Calculations on Cu₃NS₄ [#121] (at the lattice parameters of Cu₃BS₄) with hybrid DFT (HSE06) (remark: doubtful) yield a calculated lowest direct band-gap energy E_dir of 0.919 eV.

With HSE06+D3, we obtain for C₄H₆Cl₁₀Ge₄ [#2] (-1% strain applied along the [010] axis) a longest C bond length in the first coordination shell of 1.097 Å and a mean transverse strain ε_trans of -0.054 %.

With DFT-PBEsol, we obtain for Sr₄AuZn₃ [#25] a mean atomic volume of 29.6 A^3/atom.

Calculations on C₈H₈Br₄ [#14] with rVV10 yield a hole effective mass mh* harmonically averaged over directions of 1.429 m_0.

With DFT (r2SCAN), we obtain for TiTa₂Nb₄ [#12] (at the lattice parameters of TiTa₂W₄) an average nearest-neighbor distance of 2.752 Å and an average nearest-neighbor distance at the 14-coordinate Nb site of 2.964 Å.

Calculations on NaBaAgHfS4 [I-4] with DFT (r2SCAN) yield a calculated energy gap of 2.30 eV.

With PET-OMAD-S (machine-learned potential), we obtain for TiZrCN [#123] a mean atomic volume of 11.0 A^3/atom.

Calculations on C₂H₆Zn [#14] (external pressure of 2 GPa) with r²SCAN+rVV10 yield a mean atomic volume of 8.0 A^3/atom. Experimentally, C2H6Zn (P21/c) at ambient pressure has a volume of 10.61 Å³/atom (150 K, diffraction).

Calculations on AgCu2Cl4 [P-42m] (at 1 GPa) with BEEF-vdW yield a power reflection coefficient at 589 nm of 5.726 %, an index of refraction at 589 nm of 1.623, an imaginary part of the refractive index at 589 nm of 0.079, an index of refraction at 193 nm of 2.253 and an imaginary part of the refractive index at 193 nm of 0.344.

With DFT-PBEsol, we obtain for KNaTa₂O₆ [#38] (remark: doubtful) a me* of 0.39 m_0.

With DFT (r2SCAN), we obtain for Y2Sn [P4/nmm] a ρ of 5.624 g/cc, an average nearest-neighbor distance of 3.183 Å, a unit cell dimension a of 4.555 Å, a length of lattice vector c of 8.440 Å and an average nearest-neighbor distance at the 9-coordinate Sn site of 3.259 Å.

With WC, we obtain for Pd3ZnO6 [Cmmm] (-0.5% uniaxial strain along [010]) a calculated lowest direct band-gap energy E_dir of 0.262 eV.

With DFT (r2SCAN), we obtain for Pd₃Sn [#194] (at the lattice parameters of Ag₃Sn) a DOS within ~0.2 eV of EF of 0.410 states/eV per atom.

Calculations on RbCdSbCl₆ [#149] (ε_biax = -1.2% in the (0001) plane) with hybrid DFT (HSE06) yield a calculated energy gap of 4.40 eV.

With DFT-PBEsol, we obtain for Cd₂GeS₄ [#121] a minimum optical phonon frequency ω_min at the Γ point (imaginary modes negative) of 64.79 1/cm.

With DFT (r2SCAN), we obtain for Sr₃Al₂Cd₄ [#12] a mean atomic volume of 28.2 A^3/atom.